r²SCAN shifted to the HSE06 gap with spin–orbit coupling run on TlAg2SbCl6 (R-3) finished: onset of direct absorption at 1 per μm = 3.24 eV, calculated onset above band gap = 0.17 eV, onset of direct absorption at 10 per μm = 3.34 eV, direct absorption at 589 nm = 0.00 per μm, efficiency of an ideal solar cell 0.5 μm thick by direct absorption = 2.4 %
r2SCAN meta-GGA run on WMn8Ru3 (P3m1) finished: volume = 12.8 Å³ per atom
r²SCAN shifted to the HSE06 gap run on NaGdGe2O6 (C2/c) finished: onset of direct absorption at 1 per μm = 5.57 eV, calculated onset above band gap = 0.21 eV, onset of direct absorption at 10 per μm = 6.50 eV, direct absorption at 589 nm = 0.00 per μm, efficiency of an ideal solar cell 0.5 μm thick by direct absorption = 0.0 %
r²SCAN+rVV10 shifted to the HSE06 gap run on SrCI (C2/m) finished: refractive index at long wavelengths = 1.90, electronic permittivity = 3.59, refractive index at 589 nm = 1.95, birefringence at long wavelengths = 0.124, birefringence at 589 nm = 0.140, Abbe number = 23
r²SCAN+U run on Sr3FeGe2O9 (P-3m1) finished: field gradient Vzz (Fe) = 0.09 ×10²¹ V/m², field gradient's asymmetry (Fe) = 0.00, field gradient Vzz (Ge) = -0.33 ×10²¹ V/m², field gradient's asymmetry (Ge) = 0.00, quadrupole coupling size (Ge) = 1.58 MHz, highest NQR line (Ge) = 0.263 MHz
r2SCAN meta-GGA run on Rb2GaB5O10·4H2O (C2221) finished: volume = 11.5 Å³ per atom
r²SCAN+rVV10 run on WO(P2O7) (C2/m) finished: hole mass (along b) = 2.7 m_e
r2SCAN meta-GGA run on Ti2Ge (Pnma) finished: states at the Fermi level = 0.49 per eV per atom
r²SCAN+rVV10 run on AuGa4S7 (Pmn21) finished: band centre from the valence band top (filled shells, S 3p) = -2.58 eV
r2SCAN meta-GGA run on Sc4GeAs2P (P2/m) finished: formation energy = -1.36 eV per atom
r2SCAN meta-GGA run on Tm2ReB6 (Pbam) finished: nearest neighbours (B–B) = 1.73 Å, nearest neighbours (Re–B) = 2.34 Å, nearest neighbours (Tm–B) = 2.57 Å
r2SCAN meta-GGA run on Cu3(OH)2F4 (P21/c) finished: mean electron effective mass = 13.00 electron masses
r²SCAN+U run on LuMnF6 (I4/mmm) finished: mean electron effective mass = 1.70 electron masses
r2SCAN meta-GGA run on reedmergnerite (NaSi3BO8) finished: shear modulus = 50.5 GPa, Young's modulus = 124 GPa, Poisson ratio = 0.23, density = 2.78 g/cm³, hydrostatic bulk modulus = 70.4 GPa, universal anisotropy index = 1.2 [lab value: density 2.776 g/cm³ (reedmergnerite), bulk modulus 69.8 GPa (triclinic feldspar, B ordered in T1o, single crystal, 300 K, high-pressure single-crystal X-ray diffraction)]
HSE06 hybrid DFT run on α-Sr2GeN2 finished: calculated band gap = 0.33 eV
r²SCAN+rVV10 run on K2ZnSnSe4 (I-42m) finished: electrons per atom (filled shells, K 3p) = 6.0, band centre from the valence band top (filled shells, K 3p) = -13.33 eV, electrons per atom (filled shells, Zn 3d) = 10, band centre from the valence band top (filled shells, Zn 3d) = -5.95 eV, electrons per atom (filled shells, Sn 5s) = 1.3, band centre from the valence band top (filled shells, Sn 5s) = -7.57 eV